DFT results

We ran hybrid DFT (HSE06) on Ag2InAlO4 in P-3m1 and found that its calculated band gap is 2.05 eV.

We ran hybrid DFT (HSE06) on AgBiO2 in Pca21 and found that its calculated band gap is 2.03 eV.

We ran hybrid DFT (HSE06) on TlBiHf2(BO3)4 in P-1, triclinic and found that its calculated band gap is 4.48 eV.

We ran r²SCANh on ilmenite-type TiSnO3 in R-3 and found that its calculated band gap is 2.12 eV. In the lab, TiSnO3 (R-3) shows a band gap of 1.82 eV (powder, diffuse reflectance).

When ZnGe2Se in R3m, rhombohedral is calculated with DD-r²SCANH with spin-orbit coupling, the calculated band gap is 1.00 eV.

When Na2Ge3P3 in C2/m, monoclinic is calculated with r²SCANh, the calculated band gap is 1.94 eV.

We ran hybrid DFT (HSE06) on LiSi3As3 in Pnma, orthorhombic and found that its calculated band gap is 2.04 eV.

When Rb3MgTiBr9 in P-31m, trigonal is calculated with DD-r²SCANH with spin-orbit coupling, the calculated band gap is 4.01 eV.

When TiN2O2F6 in P-3m1, trigonal is calculated with hybrid DFT (HSE06), the calculated band gap is 4.62 eV.

We ran r²SCAN+D4 on HfO(SeO3) in Pnma, orthorhombic and found that its calculated band gap is 4.43 eV.

When FeGa3N4 in Pmm2 is calculated with hybrid DFT (HSE06), the calculated band gap is 3.28 eV.

We ran TASK on W2Si3As3Se4 in P-6, hexagonal and found that its calculated band gap is 1.30 eV.

When Ti2Ni2Cd in P4/mbm, tetragonal is calculated with DFT (r2SCAN), the calculated band gap is 0.00 eV.

When InNbO3 in R3m, rhombohedral is calculated with DD-RSH-CAM with spin-orbit coupling, the calculated band gap is 1.41 eV.

We ran hybrid DFT (HSE06) on CdZnO2 in P-4m2, tetragonal and found that its calculated band gap is 1.47 eV.

When Sc6SeS4 in C2/m, monoclinic is calculated with DFT (PBEsol), the calculated band gap is 0.00 eV.

When ZrCoSb in P63mc, hexagonal is calculated with hybrid DFT (HSE06), the calculated band gap is 0.00 eV.

We ran r²SCAN+U on AlTiO3 in C2 and found that its calculated band gap is 1.52 eV.

When ThVN3 in R3c is calculated with hybrid DFT (HSE06), the calculated band gap is 2.01 eV.

We ran DFT (r2SCAN) on TaNb2VIr4Ge4 in Pmm2 and found that its calculated band gap is 0.62 eV.

We ran hybrid DFT (HSE06) on dimagnesium plumbide in P42/mnm, tetragonal and found that its calculated band gap is 0.00 eV.

We ran hybrid DFT (HSE06) on SnBiPS in Pmn21, orthorhombic and found that its calculated band gap is 0.38 eV.

When Bi2Br5Cl in Pm, monoclinic is calculated with DD-RSH-CAM with spin-orbit coupling, the calculated band gap is 1.67 eV.

When Na2CuVO4 in Pmn21, orthorhombic is calculated with hybrid DFT (HSE06), the calculated band gap is 3.17 eV.

We ran DFT (PBEsol) on Re4RuAl3 in P4/mmm, tetragonal and found that its calculated band gap is 0.00 eV.

We ran hybrid DFT (HSE06) on y-YDS and found that its calculated band gap is 7.07 eV.

When ZrSn2O6 in Pca21, orthorhombic is calculated with DD-RSH-CAM with spin-orbit coupling, the calculated band gap is 4.85 eV.

When GaAsHI in P3m1 is calculated with hybrid DFT (HSE06), the calculated band gap is 1.06 eV.

We ran hybrid DFT (HSE06) on HgGaAlSiAs4 in I-4, tetragonal and found that its calculated band gap is 1.41 eV.

When Ca3As2O6 in R-3, rhombohedral is calculated with G0W0 with spin-orbit coupling, the calculated band gap is 5.78 eV.

When Tl2InAlTe4 in P4/nbm, tetragonal is calculated with hybrid DFT (HSE06), the calculated band gap is 1.07 eV.

We ran hybrid DFT (HSE06) on K3Na2LiAsP17 in P1, triclinic and found that its calculated band gap is 2.25 eV.